First-principles data

rocksalt zirconium mononitride (No. 225), (001)-oriented surface, 11.4 Å thin film by PBE+rVV10L → electronic density of states near the Fermi level (within about 0.2 eV) 0.350 states/eV per atom
tetragonal gamma-lithium metaaluminate, (001)-oriented surface, 4.7 Å thin film by PBE → electron affinity (EA) 2.65 eV
K4P3 (No. 63) by PBE+D3(BJ) → volume per atom 28.7 A^3/atom [expt.: volume 29.86 Å³/atom (diffraction)]
CaMnAsBi (No. 119), Ni_Mn defect, +3% biaxial strain in the (001) plane (indexed on the ordered cell), 1 in 10 by PBE → substitutional energy 0.18 eV
TiSi2-type titanium digermanide, (100)-oriented surface, 7.6 Å thin film by LDA → work function φ 4.43 eV
MgCdHgTe3 (No. 44), V_Hg^0 defect, cell size N_atoms = 30 by r2SCAN → mean outward NN displacement Δr around the defect -0.248 Å, largest atomic shift in the host crystal 0.261 Å
BAlSb2 (R3m), Zn substituting for B, 1 in 7 by PBE+D3(BJ) → electronic density of states near the Fermi level (within about 0.4 eV) 0.126 states/eV per atom
orthorhombic TiNiSi (No. 62), (100)-oriented surface, 12.2 Å thin film by LDA → work function φ 4.79 eV